{"formula": "NbRu", "sg": "P4/mmm", "xc": "DFT (PBE)", "lowest zone-centre optic mode frequency (negative when imaginary) [1/cm]": 132.4}
{"formula": "Au3Cl2Br", "sg": "I4/mmm", "xc": "DFT (PBE)", "lowest zone-centre optic mode frequency (negative when imaginary) [1/cm]": 16.25}
{"formula": "Cs₂GeI₆", "sg": "Fm3̄m", "case": "-2.4% [110] uniaxial strain", "xc": "SevenNet-0 (machine-learned potential)", "lowest zone-centre optic mode frequency (negative when imaginary) [1/cm]": 15.63}
{"formula": "GaBP₂", "sg": "P4̄m2", "xc": "SevenNet-0 (machine-learned potential)", "lowest zone-centre optic mode frequency (negative when imaginary) [1/cm]": 167.6}
{"formula": "Mg2CdZn5Se8", "sg": "R3m", "xc": "PET-OMat-S (machine-learned potential)", "lowest zone-centre optic mode frequency (negative when imaginary) [1/cm]": 21.16}
{"formula": "K₄AgAuSbP", "sg": "Cm", "xc": "SevenNet-0 (machine-learned potential)", "lowest zone-centre optic mode frequency (negative when imaginary) [1/cm]": 40.35}
{"formula": "InGa₅As₆", "sg": "P3m1", "case": "-2% [0001] uniaxial strain", "xc": "r2SCAN meta-GGA", "lowest zone-centre optic mode frequency (negative when imaginary) [1/cm]": 34.83}
{"formula": "AlBiO₃", "sg": "R3̄", "xc": "r2SCAN+D4", "lowest zone-centre optic mode frequency (negative when imaginary) [1/cm]": 110.7}
{"formula": "GaB₄N₅", "sg": "R3m", "xc": "GFN1-xTB (tight binding)", "lowest zone-centre optic mode frequency (negative when imaginary) [1/cm]": 135.1}
{"formula": "HfTi3Nb2N6", "sg": "P4/mmm", "xc": "PET-OMat-S (machine-learned potential)", "lowest zone-centre optic mode frequency (negative when imaginary) [1/cm]": 62.32}
{"formula": "InGaAsSb", "sg": "Pmm2", "case": "-2.4% biaxial strain parallel to (001)", "xc": "PET-MAD-S 1.6 (machine-learned potential)", "lowest zone-centre optic mode frequency (negative when imaginary) [1/cm]": 54.75}
{"formula": "ordered Al₀.₅Ga₀.₅N", "sg": "P3m1", "case": "-0.5% [11̄00] uniaxial strain", "expt.": "Al0.5Ga0.5N (alloy, P63mc): electronic permittivity = 4.4 (film, in the basal plane, infrared ellipsometry)", "xc": "DFT (PBE)", "lowest zone-centre optic mode frequency (negative when imaginary) [1/cm]": 181.2, "mean high-frequency relative permittivity": 5.181, "long-wavelength index of refraction (isotropic average)": 2.276}
{"formula": "KLiSnN2", "sg": "P-4m2", "xc": "DFT (PBEsol)", "lowest zone-centre optic mode frequency (negative when imaginary) [1/cm]": 90.22}
{"formula": "B₅N₂As₃", "sg": "Imm2", "xc": "PET-MAD-S 1.6 (machine-learned potential)", "lowest zone-centre optic mode frequency (negative when imaginary) [1/cm]": 146.6}
{"formula": "Zr₁₀AlPb₆Sn", "sg": "P3̄1m", "xc": "MACE-MPA-0 (machine-learned potential)", "lowest zone-centre optic mode frequency (negative when imaginary) [1/cm]": 53.35}
{"formula": "PtS", "sg": "P4₂/mmc", "case": "+0.75% biaxial strain parallel to (001)", "xc": "DFT (PBE)", "lowest zone-centre optic mode frequency (negative when imaginary) [1/cm]": 103.9}
{"formula": "CuInSe₂", "sg": "P4̄m2", "case": "+1% biaxial strain parallel to (001)", "xc": "WC", "lowest zone-centre optic mode frequency (negative when imaginary) [1/cm]": 49.64}
{"formula": "YZrCl2", "case": "sheet, +1.2% biaxial strain in its plane", "xc": "r2SCAN meta-GGA", "lowest zone-centre optic mode frequency (negative when imaginary) [1/cm]": 77.53}
{"formula": "PtP₂", "sg": "C2/c", "case": "keeping the NiP₂ lattice", "xc": "MACE-MPA-0 (machine-learned potential)", "lowest zone-centre optic mode frequency (negative when imaginary) [1/cm]": 94.19}
{"formula": "CuPt-ordered GaP₀.₅As₀.₅", "sg": "R3m", "case": "+1.5% [112̄0] uniaxial strain", "xc": "PBEsol+D3(BJ)", "lowest zone-centre optic mode frequency (negative when imaginary) [1/cm]": 62.79}
{"formula": "rock-salt TaC", "sg": "Fm-3m", "case": "+3% uniaxial strain along [001], other dimensions held", "xc": "PET-MAD-S 1.6 (machine-learned potential)", "lowest zone-centre optic mode frequency (negative when imaginary) [1/cm]": 420.0}
{"formula": "LaCrGe₂", "sg": "Cmcm", "xc": "PET-OMat-S (machine-learned potential)", "lowest zone-centre optic mode frequency (negative when imaginary) [1/cm]": 46.18}
{"formula": "ordered MoS₁.₅Te₀.₅", "sg": "Imm2", "xc": "SevenNet-0+D3(BJ) (machine-learned potential)", "lowest zone-centre optic mode frequency (negative when imaginary) [1/cm]": 13.03}
{"formula": "S", "sg": "P3₁21", "xc": "PBE+D3", "lowest zone-centre optic mode frequency (negative when imaginary) [1/cm]": 112.0}
{"formula": "RbGaSiO4", "sg": "P63", "xc": "MACE-MPA-0 (machine-learned potential)", "lowest zone-centre optic mode frequency (negative when imaginary) [1/cm]": 60.02}
{"formula": "HfSSe", "sg": "P3m1", "xc": "PET-OMAD-S+D3(BJ) (machine-learned potential)", "lowest zone-centre optic mode frequency (negative when imaginary) [1/cm]": 114.0}
{"formula": "ordered Sn₀.₇₅Si₀.₂₅O₂", "sg": "Cmmm", "xc": "DFT (PBEsol)", "lowest zone-centre optic mode frequency (negative when imaginary) [1/cm]": 118.3}
{"formula": "In₂AlAs₃", "sg": "I4̄m2", "case": "(110) in-plane biaxial strain of -3.6%, no out-of-plane cell relaxation", "xc": "DFT (PBE)", "lowest zone-centre optic mode frequency (negative when imaginary) [1/cm]": 43.30}
{"formula": "InScO₃", "sg": "R3c", "xc": "r2SCAN meta-GGA", "lowest zone-centre optic mode frequency (negative when imaginary) [1/cm]": 145.3}
{"formula": "AgInAsCl", "sg": "P3m1", "case": "+1% biaxial strain parallel to (0001)", "xc": "DFT (PBEsol)", "lowest zone-centre optic mode frequency (negative when imaginary) [1/cm]": 23.79}
{"formula": "alpha-Ti", "sg": "P6₃/mmc", "xc": "DFT (PBE)", "lowest zone-centre optic mode frequency (negative when imaginary) [1/cm]": 133.0}
{"formula": "ZrNCl", "case": "nanosheet, in-plane ε_xx = ε_yy = -1.2%", "xc": "WC", "lowest zone-centre optic mode frequency (negative when imaginary) [1/cm]": 63.38}